Simulation summary

Q: What does PET-OMAD-S (machine-learned potential) give for InHf4C2Se (P-6m2)?
A: The shear modulus (Hill average) is 94.76 GPa, the Young's modulus (Hill average) is 232.1 GPa, the elastic constant C11 is 265.9 GPa, the elastic constant C12 is 73.01 GPa, the elastic constant C13 is 81.42 GPa and the elastic constant C33 is 260.5 GPa.

Task: estimate the SevenNet-0 (machine-learned potential) result for MnNb8 (I4/mmm) (remark: without LO-TO splitting).
Answer: highest zone-center phonon frequency 202 cm-1

Q: What does SG4 give for Ga3In2SbAs4 (R3m) (remark: without LO-TO splitting)?
A: The highest zone-center phonon frequency is 252 cm-1.

Task: estimate the HSE06 result for PtNiCo2La2As4 (C222).
Answer: density of states within about 0.4 eV of the Fermi level 0.314 states/eV per atom, spin polarisation near the Fermi level -5.41 % and largest spin moment on one atom 1.883 μB

Task: estimate the OFR2 result for FeTi2H2 (I4/mmm).
Answer: formation energy -0.44 eV/atom

As measured, BN (hexagonal (layered), P63/mmc) has a smallest direct gap of 6.42 eV (film, 300 K, photocurrent excitation spectroscopy).
Q: What does mBJ give for w-boron nitride (ε_[11-20] = -2.4%, uniaxial)?
A: The computed smallest direct gap is 9.508 eV.

Q: What does PET-OMat-S (machine-learned potential) give for Mo3NbTa2C3 (P3m1) (remark: without LO-TO splitting)?
A: The highest zone-center phonon frequency is 634 cm-1.

Task: estimate the MS-PBEl result for V2NP (P63/mmc).
Answer: density of states within about 0.2 eV of the Fermi level 0.659 states/eV per atom

Q: What does r2SCAN+SOC give for YLaSi2 (Pmc21) (on the lattice of CaLaSi2)?
A: The density of states within about 0.2 eV of the Fermi level is 0.623 states/eV per atom.

Task: estimate the PET-OMAD-S (machine-learned potential) result for Ag2CuAsS4 (I-4).
Answer: formation energy -0.13 eV/atom

Q: What does HSE06+D3 give for GaS (gallium(II) sulfide) (R-3m) (sheared by +2.25% between the [11-20] and [0001] axes)?
A: The lowest optical phonon at the zone centre (negative if imaginary) is 74.85 cm⁻¹.

Task: estimate the PET-OMat-S (machine-learned potential) result for L12 Pt3Cr (Pm-3m) (+1.5% biaxial strain parallel to (110)) (remark: without LO-TO splitting).
Answer: highest zone-center phonon frequency 197 cm-1

Task: estimate the r2SCAN+rVV10 result for SnGe3SeTe3 (Pm).
Answer: lattice constant a 4.734 Å, lattice constant b 4.111 Å, lattice constant c 11.63 Å, density 5.860 g/cm³, mean distance to the nearest neighbour 2.700 Å and β of the conventional cell 90.23 °

Task: estimate the r2SCAN result for Pd4TiW (P4/mmm).
Answer: computed band gap 0.00 eV

Q: What does HSE06 give for Sn3YSb4 (Pm-3m)?
A: The computed band gap is 0.00 eV.

Task: estimate the r2SCAN result for TiSi3C4 (P3m1) (ε_[1-100] = +0.8%, uniaxial).
Answer: energy relative to the unstrained cell 0.836 meV/atom and uniaxial stress, positive in tension 3.165 GPa